| Formula | Space group | Method | Remark | Formation energy [eV/atom] | measured |
|---|---|---|---|---|---|
| Pd2Mg3 | P-3m1 | DFT-PBEsol | - | -0.51 | - |
| Br2PRb5 | P4/mmm | PBE+D3(BJ) | - | -0.91 | - |
| InLiO | P4222 | DFT-PBE | - | -1.00 | - |
| TaNbO4 | Cmmm | DFT (LDA) | doubtful: it includes the strain energy of another functional's geometry | -2.94 | - |
| CaFH3Hg | Amm2 | PBE+D3(BJ) | - | -0.69 | - |
| InNbS2Se2 | Pm | revTPSS | doubtful: it includes the strain energy of another functional's geometry | -0.58 | - |
| ordered WZrS1.5Se2.5 | P3m1 | PBE+D3(BJ) | - | -0.92 | - |
| Ni2AuSn | Fm-3m | BLYP | - | 0.01 | - |
| Hg3Ta | Pm-3m | DFT-r2SCAN | - | 0.44 | - |
| Cs4CuF8Ni | P4/mmm | PBE+U | - | -2.61 | - |
| ordered Ta0.5Nb0.5As0.5P0.5 | Imm2 | DFT-r2SCAN | doubtful: it includes the strain energy of another functional's geometry | -0.88 | - |
| Zr6Ni16Ge7 | Fm-3m | DFT-PBE | - | -0.60 | - |
| Mn2Au | Cmcm | DFT-r2SCAN | doubtful: it includes the strain energy of another functional's geometry | -0.10 | - |
| Ba4NiZn | F-43m | DFT-PBE | - | 0.01 | - |
| CuNi | P63/mmc | SevenNet-l3i5 (machine-learned potential) | - | 0.02 | - |
| Co6MnPt | P4/mmm | SevenNet-0 (machine-learned potential) | - | 0.00 | - |
| MgSiO3 | Cm | DFT-r2SCAN | - | -2.75 | MgSiO3 (enstatite (orthorhombic), Pbca): formation enthalpy -1545.6 kJ/mol (298.15 K) |
| In3STe2 | I4/mmm | DFT-PBEsol | - | -0.31 | - |
| Cd4S2SeTe | Pm | DFT-r2SCAN | - | -0.69 | - |
| TiO2 | P42/nmc | MS2 | doubtful: it includes the strain energy of another functional's geometry | -3.02 | TiO2 (phase not stated): formation enthalpy -3.264 eV/atom (298 K) |
| Co3P4Y2 | Ibam | DFT-PBE | - | -1.04 | - |
| theta-Al2O3 | C2/m | SevenNet-0 (machine-learned potential) | - | -3.04 | Al2O3 (corundum (α), R-3c): formation enthalpy -399.09 kcal/mol (298 K) |
| MnNi2Si | Fm-3m | DFT-PBEsol | - | -0.38 | - |
| MgIn2Te4 | I-4 | DFT-PBEsol | - | -0.43 | - |
| NiSiV | P-62m | vdW-DF-C09 | not the ground state; doubtful: it includes the strain energy of another functional's geometry | -0.57 | - |
| GaIn2Sb3 | Imm2 | DFT (LDA) | - | -0.09 | - |
| CaF6FeHg | P-31c | PBE+U | - | -2.77 | - |
| LaZn5 | P6/mmm | DFT (LDA) | doubtful: it includes the strain energy of another functional's geometry | -0.31 | formation enthalpy -188 kJ/mol, or -0.325 eV per atom (give or take 0.039, at 298 K, by solution calorimetry in tin) |
| PtSTe | P-6m2 | PBE+D3(BJ) | - | -0.01 | - |
| Al2AsInN2 | P3m1 | PET-OMat-S (machine-learned potential) | - | -0.72 | - |
| CHfMoN | R3m | BLYP | - | -0.76 | - |
| ordered Hf0.5Zr0.5N | P-6m2 | DFT-PBEsol | doubtful: it includes the strain energy of another functional's geometry | -1.92 | - |